Simulation summary

r²SCAN run on BaAgCu₃Se₃ (barium silver copper selenide) in Cmcm finished: E_f = -0.70 eV/atom
r²SCAN run on BiGaO₃ (bismuth gallium oxide) in Cm (remark: without LO-TO splitting) finished: highest-frequency Γ mode without LO–TO splitting = 650 1/cm
r²SCAN run on Ni3Cd2S2 in R-3m finished: density = 6.85 g/cm³, energy relative to competing phases = 57 meV per atom, crystal binding energy relative to isolated atoms = 3.55 eV/atom, density of states at the Fermi energy = 0.38 per eV per atom
HSE06+D3 run on Hf₂N₂IBr in Pmm2 finished: E_f = -1.70 eV/atom
r2SCAN+rVV10 run on Ga₂BiAs (gallium bismuth arsenide) in P4̄m2 finished: total magnetic moment per atom = 0.00 μB per atom
r²SCAN run on Li₃Ni₂Cu₃ intermetallic in P6̄2m finished: total magnetic moment per atom = 0.00 μB per atom
r2SCAN+rVV10 run on LiTlSe₂ (lithium thallium selenide) in I4̄m2 (remark: without LO-TO splitting) finished: highest-frequency Γ mode without LO–TO splitting = 328 1/cm
r2SCAN+rVV10 run on beta-BiI finished: conduction-band density of states effective mass = 0.40 m0, effective electron mass mn* in the direction of lowest mass = 0.11 m0, electron effective mass in the heaviest direction = 2.53 m0, vertical energy gap from the conduction band edge to the next band up = 0.65 eV, valence-band DOS effective mass = 0.46 m0, minimum eigenvalue of the hole effective-mass tensor = 0.40 m0; vs measured: electron mass = 0.15 m_e (2.6e+18 carriers per cm³, in the basal plane, Shubnikov-de Haas cyclotron mass)
r²SCAN run on BaB₆ (barium boride) in Pm3̄m finished: total magnetic moment per atom = 0.00 μB per atom
r2SCAN with independent particles and HSE06's gap, at long wavelengths run on BaSrCaSeO₆ in F4̄3m finished: long-wavelength birefringence in the independent-particle approximation = 0.000, independent-particle refractive index in the long-wavelength limit = 1.89
GGA-PBE run on ScAu2 in I4/mmm finished: cell volume per atom = 18.7 Å³/atom
r²SCAN run on Cs₂AlH₅ (cesium aluminum hydride) in I4mm finished: total magnetic moment per atom = 0.00 μB per atom
Boltzmann equation in PET-MAD, on a structure that the potential relaxed and DFT didn't run on Ca₃In₂P₄ (calcium indium phosphide) in Pnnm, temperature: 300 finished: coherence fraction κC/κL at 300 K (MLIP, BTE) = 10 %, relative weight of the four-phonon channel in the scattering of phonons that carry heat, from MLIP-based Boltzmann transport at 300 K = 13 %, phonon mean free path at 50% cumulative lattice thermal conductivity at 300 K (BTE, machine-learning potential) = 19.8 nm
r2SCAN+rVV10 run on PtPI in F4̄3m finished: density = 7.08 g/cm³, energy relative to competing phases = 203 meV per atom, crystal binding energy relative to isolated atoms = 3.99 eV/atom
r²SCAN run on Sr₃MoN₄ (strontium molybdenum nitride) in R3c finished: cell volume per atom = 17.1 Å³/atom; vs measured: Sr3MoN4 (C2/c): volume = 18.70 Å³/atom (293 K, diffraction)
r2SCAN+rVV10 run on TiNbCu intermetallic in I4mm finished: cell volume per atom = 15.4 Å³/atom
r²SCAN run on Cu₄Zn₃Ga intermetallic in Im3̄m finished: cell volume per atom = 12.6 Å³/atom
r2SCAN+rVV10 run on Na₂CdCl₄ (sodium cadmium chloride) in Pbam, temperature: 300 finished: r2SCAN BTE 4ph share of heat-carrying phonon scattering at T = 300 K = 15 %, mean free path above which phonons carry half of the heat at 300 K (Boltzmann transport, r²SCAN) = 7.5 nm
r2SCAN+rVV10 with independent particles and HSE06's gap, at 589 nm run on LiAlCl₄ (lithium aluminum chloride) in I4̄, gap: HSE06, wavelength: 589, thickness: 500 finished: index of refraction at λ = 589 nm (if hν is below the direct bandgap) = 1.64, refractive-index anisotropy Δn at 589 nm (when below the direct energy gap) = 0.001
r²SCAN run on SrHgF4 in C2/c finished: density = 6.49 g/cm³, energy relative to competing phases = 5 meV per atom, crystal binding energy relative to isolated atoms = 3.88 eV/atom
r²SCAN run on Cu₂TlIn₆Bi intermetallic in P4mm finished: density = 8.19 g/cm³, energy relative to competing phases = 45 meV per atom, crystal binding energy relative to isolated atoms = 2.68 eV/atom, density of states at the Fermi energy = 0.39 per eV per atom
r²SCAN run on KTi3Bi3Te in R-3m finished: degree of current spin polarization (negative when minority-spin dominated) = 0.0 %, minimum plasma frequency over all directions = 0.47 eV, largest principal plasma frequency = 2.49 eV, ρλ = 39.9 10⁻¹⁶ Ω m², resistivity–mean free path product along the most favorable axis = 27.1 10⁻¹⁶ Ω m², resistivity times electron mean free path along the axis where the product is largest = 727.7 10⁻¹⁶ Ω m²
r²SCAN run on Na4AuPb in Fmmm finished: solar absorptance of a flat surface = 43 %, localized surface plasmon resonance quality factor −ε1/ε2 at 555 nm = 0.03, reflectance at 555 nm = 45 %, visible light transmittance of a film 10 nm thick = 30 %, reflectance contrast between polarisations at 555 nm = 27 points
r2SCAN+rVV10 run on Cs₄Ge₂BrCl₇ in Cm finished: pressure coefficient of the mean refractive index = 111.12 10⁻³ per GPa, max. stress optical coefficient (SOC) = 140.81 per TPa, maximum M2 (longitudinal acoustic mode) = 1074.1 10⁻¹⁵ s³/kg, highest value of the Brillouin figure n⁷p²/(ρv) = 8398.7 10⁻⁹ m² s/kg